compound  symmetry  case  functional  result  experiment
Cu$_{2}$CdGeTeSe$_{3}$  Cm, monoclinic  -  hybrid DFT (HSE06)  theoretical direct band gap 0.75 eV; theoretical SOC-corrected band gap 0.64 eV  -
Sr$_{2}$BiRuO$_{6}$  C2/m, monoclinic  -  hybrid DFT (HSE06)  theoretical direct band gap 1.29 eV; theoretical SOC-corrected band gap 1.12 eV  -
Gd3SbO7  Cmcm  -  hybrid DFT (HSE06)  theoretical direct band gap 4.94 eV  -
Zn$_{3}$SeS$_{2}$  Cc, monoclinic  -  hybrid DFT (HSE06)  theoretical direct band gap 2.90 eV; theoretical SOC-corrected band gap 2.83 eV; theoretical density 4.48 g cm⁻³; E$_{hull}$ (compound itself excluded from the hull) 6 meV per atom  -
Ge4TeSe3  R3m  -  r2SCAN+rVV10  theoretical direct band gap 0.22 eV  -
Ca3Al3TaSi2O14  P321  -  hybrid DFT (HSE06)  theoretical direct band gap 6.52 eV  -
Bi2NiO6  P42/mnm  -  hybrid DFT (HSE06)  theoretical direct band gap 0.49 eV  -
RuAsS  P21  -  hybrid DFT (HSE06)  theoretical direct band gap 0.87 eV  -
AgMg$_{2}$GaTe$_{4}$  I$\bar{4}$2m, tetragonal  -  HSE06+D3  theoretical direct band gap 2.33 eV; theoretical SOC-corrected band gap 2.09 eV; theoretical density 4.99 g cm⁻³; E$_{hull}$ (compound itself excluded from the hull) 46 meV per atom  -
CdGeN2  Pna21  -  hybrid DFT (HSE06)  theoretical direct band gap 2.24 eV; theoretical SOC-corrected band gap 2.24 eV  -
zinc-blende gallium(III) antimonide  F$\bar{4}$3m, cubic  non-spin-polarized  r2SCAN+rVV10  theoretical direct band gap 0.52 eV  GaSb (F-43m): band gap = 0.8 eV (80 K, optical absorption edge)
ZnIn2Se4  I-4  -  hybrid DFT (HSE06)  theoretical direct band gap 1.96 eV; theoretical density 5.22 g cm⁻³; E$_{hull}$ (compound itself excluded from the hull) -19 meV per atom  smallest direct gap = 1.82 eV (thiogallate, 300 K, optical), density = 5.44 g/cm³ (defect chalcopyrite)
Zn2TeCl3  P21/c  -  hybrid DFT (HSE06)  theoretical direct band gap 3.50 eV  -
In(TeO$_{3}$)F  P2$_{1}$/m, monoclinic  -  DFT (r2SCAN)  theoretical direct band gap 3.90 eV  -
AgCuHgSnSe$_{4}$  I$\bar{4}$, tetragonal  -  hybrid DFT (HSE06)  theoretical direct band gap 0.26 eV  -
NaCN2H  Pbcm  -  hybrid DFT (HSE06)  theoretical direct band gap 5.65 eV  -
SnS$_{3}$  P2$_{1}$/m, monoclinic  -  hybrid DFT (HSE06)  theoretical direct band gap 0.90 eV; theoretical SOC-corrected band gap 0.83 eV  -
Hf$_{3}$ZrO$_{8}$  P1, triclinic  -  DFT (r2SCAN)  theoretical direct band gap 4.90 eV  -
BiInSe$_{3}$  R3m, rhombohedral  -  hybrid DFT (HSE06)  theoretical direct band gap 1.10 eV; theoretical SOC-corrected band gap 0.50 eV  BiInSe3 (alloy, R-3m): band gap = 0.85 eV (film, optical)
cubic spinel zinc indate  -  -  HSEsol  theoretical direct band gap 3.01 eV; theoretical density 6.88 g cm⁻³; E$_{hull}$ (compound itself excluded from the hull) 32 meV per atom  -
K2BaO2  P-3m1  -  hybrid DFT (HSE06)  theoretical direct band gap 4.01 eV; theoretical SOC-corrected band gap 3.62 eV  -
Ba$_{3}$H$_{5}$I  Cmcm, orthorhombic  -  hybrid DFT (HSE06)  theoretical direct band gap 3.62 eV  -
Hg$_{2}$ZnSe$_{3}$  Cc, monoclinic  -  r2SCANh  theoretical direct band gap 0.54 eV; theoretical density 7.26 g cm⁻³; E$_{hull}$ (compound itself excluded from the hull) 8 meV per atom  -
AlI3Cl6  P-1  -  hybrid DFT (HSE06)  theoretical direct band gap 2.52 eV  -